{"compound": "C2H7N3S2", "space_group": "P-1", "method": "rVV10", "VRH shear modulus G [GPa]": 10.61, "polycrystalline Young's modulus (Hill) [GPa]": 27.71, "polycrystalline Poisson's ratio ν (Hill average)": 0.306}
{"compound": "α-alane (AlH3)", "method": "vdW-DF-C09", "mean atomic volume [Å³ per atom]": 8.2, "observed": "AlH3 (Pnnm): volume 9.52 Å³/atom (293 K, diffraction)"}
{"compound": "AlNaO4Si", "space_group": "I-4, no. 82", "system": "ordered, space group I-4, 33% unlike pairs", "method": "HSE06", "mean atomic volume [Å³ per atom]": 13.7, "observed": "AlNaO4Si (P32): volume 13.44 Å³/atom (300 K, diffraction)"}
{"compound": "CuNbO3", "space_group": "P21/c, no. 14", "system": "+1.6% biaxial strain in (100), no Poisson relaxation", "method": "r2SCAN", "theoretical VBM–CBM gap [eV]": 0.82, "observed": "unstrained CuNbO3 (monoclinic, C2/m): band gap 2.0 eV"}
{"compound": "SSeSi", "space_group": "Pbcm, no. 57", "system": "ordered, space group Pbcm, 67% unlike pairs", "method": "HSE06+D3", "theoretical min. direct gap [eV]": 3.706, "energy measured from that of the Pbcm ordering with an unlike-pair fraction of 33% [meV atom⁻¹]": 0.807}
{"compound": "α-MoO3", "space_group": "Pnma, no. 62", "system": "biaxial ε_∥ = -0.8%, (100) plane", "method": "r2SCAN+rVV10", "mean atomic volume [Å³ per atom]": 12.2, "observed": "unstrained MoO3 (Pnma): volume 12.69 Å³/atom (diffraction)"}
{"compound": "LiIrSi2O6", "space_group": "R3", "method": "PBEsol", "formation energy from the elements [eV/atom]": -1.94}
{"compound": "tetragonal SrZrO3", "space_group": "I4/mcm", "method": "HSE06", "theoretical min. direct gap [eV]": 5.303}
{"compound": "CuTa", "space_group": "Pm-3m, no. 221", "method": "RPA@r2SCAN", "remark": "doubtful: it includes the strain energy of another functional's geometry", "formation energy from the elements [eV/atom]": 0.20}
{"compound": "B2 HfNi", "method": "HSE06", "remark": "doubtful: it includes the strain energy of another functional's geometry", "formation energy from the elements [eV/atom]": -0.37, "observed": "HfNi (Cmcm): formation enthalpy -96.7 kJ/mol (by direct synthesis calorimetry)"}
{"compound": "BiCsHIn", "space_group": "P3m1, no. 156", "system": "+2% biaxial strain in (0001), no Poisson relaxation", "method": "HSE06", "remark": "doubtful", "theoretical min. direct gap [eV]": 0.350}
{"compound": "AsGeSe", "space_group": "Pnna, no. 52", "system": "+2.25% biaxial strain in (001), no Poisson relaxation", "method": "rev-vdW-DF2", "conduction-band effective mass [m₀]": 0.30}
{"compound": "O8Ti3V", "space_group": "Pm, no. 6", "method": "PET-OMat-S (machine-learned potential)", "remark": "without LO-TO splitting", "top zone-centre optical mode [cm^-1]": 1002}
{"compound": "BaGe2Ru2", "space_group": "Fddd, no. 70", "system": "biaxial ε_∥ = -1.5%, (010) plane", "method": "r2SCAN", "mean atomic volume [Å³ per atom]": 21.2}
{"compound": "O4TaTi", "space_group": "P21212, no. 18", "method": "PBEsol", "magnetic moment [μB/atom]": 0.15}
{"compound": "CGe4SnV4", "space_group": "I-4m2, no. 119", "method": "r2SCAN", "formation energy from the elements [eV/atom]": 0.30}
{"compound": "CoPtRuTa", "space_group": "Pmmm, no. 47", "method": "SevenNet-0 (machine-learned potential)", "bulk modulus B_0 [GPa]": 252}
{"compound": "B1 PuSb", "system": "biaxial ε_∥ = +2.25%, (001) plane", "method": "mBEEF", "magnetic moment [μB/atom]": 2.51, "observed": "unstrained PuSb (Fm-3m): saturation moment per atom 0.34 μB (single crystal, 5 K, SQUID magnetization)"}
{"compound": "Hf3NbO8", "space_group": "Cmmm, no. 65", "system": "+2% uniaxial deformation along [001], cell otherwise fixed", "method": "r2SCAN", "remark": "doubtful: a missing or small moment may come from starting with too little spin, or none", "density of states N(E) averaged over approximately E_F ± 0.4 eV [states/eV per atom]": 0.407}
{"compound": "AlGaSSe2", "space_group": "P1, no. 1", "method": "r2SCAN", "mean atomic volume [Å³ per atom]": 27.4}
{"compound": "LiScSeTe", "space_group": "R3m, no. 160", "method": "PET-OMat-S+D3(BJ) (machine-learned potential)", "remark": "without LO-TO splitting", "top zone-centre optical mode [cm^-1]": 375}
{"compound": "HgAl4As4Se", "space_group": "R3m", "system": "on the lattice of HgGa4As4Se", "method": "BLYP", "m_h* (harmonic average over directions) [m₀]": 0.297}
{"compound": "YLuO3", "space_group": "Pnma", "system": "+3% biaxial strain in the (100) plane", "method": "HSE06", "theoretical VBM–CBM gap [eV]": 5.66}
{"compound": "S6Se4Sn4Ta", "space_group": "P3m1, no. 156", "method": "r2SCAN+rVV10", "formation energy from the elements [eV/atom]": -0.60}